Calculated properties

AgInHfS3 [Cmcm], (110) surface, 3.5 Å film
functional: HSE06
computed band gap: 0.7 eV

SnTa₄C₂P, (112̄0)-oriented slab, thickness ≈ 8 Å, indices referred to the ordered cell, Ge substituted for the outermost Sn
functional: HSE06
computed band gap: 0.0 eV

Li3AgBi4Zr2O8Se4 [C222]
functional: HSE06
computed band gap: 1.9 eV

CoBaSi [P4/nmm]
functional: HSE06
computed band gap: 0.0 eV

orthorhombic-I zirconium(IV) oxide, (010) facet, thickness t = 10.0 Å
functional: HSE06
computed band gap: 5.2 eV
experiment: bulk ZrO2 (P21/c): band gap = 5.5 eV

ordered Na₀.₅Li₀.₅AuBr₂ [P2/m]
functional: HSE06
computed band gap: 3.9 eV

Pt₂CoFe [I4/mmm], (100) facet, thickness t = 7.5 Å
functional: HSE06
computed band gap: 0.0 eV

CuHfSc₂ [P4/mmm], (110) facet, thickness t = 8.9 Å
functional: HSEsol+SOC
computed band gap: 0.0 eV

Ti2W [P21/m], (010) surface, 6.7 Å film
functional: HSE06
computed band gap: 0.0 eV

Sn₂ZnY [P4/nmm], (100) facet, thickness t = 4.3 Å
functional: HSE06
computed band gap: 0.0 eV

Pd₅Mo [Cmmm], (010) facet, thickness t = 11.6 Å
functional: HSE06
computed band gap: 0.0 eV

TaZrTiSe₆ [R3], nanosheet, number of layers: 1
functional: rVV10
computed band gap: 0.0 eV

Sn₃TiO₈ [Immm]
functional: HSE06
computed band gap: 3.8 eV

Fr₂AsOF₅ [I4mm], (100) facet, thickness t = 6.4 Å
functional: PBEsol
computed band gap: 3.4 eV

Hf3Zr2CN4 [I4/mmm], (110) surface, 4.5 Å film
functional: HSE06
computed band gap: 0.0 eV

CaSrNCl [R3m], (112̄0) facet, thickness t = 7.5 Å
functional: SCAN+rVV10
computed band gap: 1.3 eV

Cd₂MgO₃ [Cc], (010) facet, thickness t = 10.4 Å
functional: HSE06
computed band gap: 2.4 eV

LiZnCdGaSe4 [I-4]
functional: HSE06
computed band gap: 2.5 eV

In₃Pt₂Ca₃ [P6̄2m], (101̄0) facet, thickness t = 19.1 Å
functional: optB88-vdW
computed band gap: 0.0 eV

magnesium selenide [Cm]
functional: HSE06
computed band gap: 3.6 eV
experiment: MgSe (zinc blende, F-43m): band gap = 4.05 eV (300 K)

PtNi₃Nb₈ [I4mm]
functional: HISS
computed band gap: 0.0 eV

In5N3P2 [R3m]
functional: HSE06
computed band gap: 0.0 eV

In₂PdNiSr₂ [Pmn2₁]
functional: HSE06
computed band gap: 0.0 eV

Sr₂As [I4/mmm]
functional: PBEsol
computed band gap: 0.0 eV

Ni2PTe2 [P63/mmc]
functional: HSE06+D3(BJ)
computed band gap: 0.0 eV

ordered Hf₀.₇₅Ti₀.₂₅ZrO [P3m1]
functional: r2SCAN
computed band gap: 0.0 eV

AlRh₂Mo [P4/mmm]
functional: v2-sregTM
computed band gap: 0.0 eV

WTi₂B₂, (100)-oriented slab, thickness ≈ 9 Å, indices referred to the ordered cell, Hf substituted for the outermost Ti
functional: PBEsol
computed band gap: 0.0 eV

ordered CsKTe₀.₅Se₀.₅ [Imma]
functional: HSE06
computed band gap: 2.8 eV

ordered CdS₀.₈Se₀.₂ [I4̄], (100) facet, thickness t = 18.6 Å
functional: r2SCAN
computed band gap: 1.1 eV

Ga₄YMg₂ [C2/c], (001) facet, thickness t = 11.5 Å
functional: HSE06
computed band gap: 0.0 eV

InZn₂NaS₄ [Cm]
functional: DD-r²SCANH
computed band gap: 3.0 eV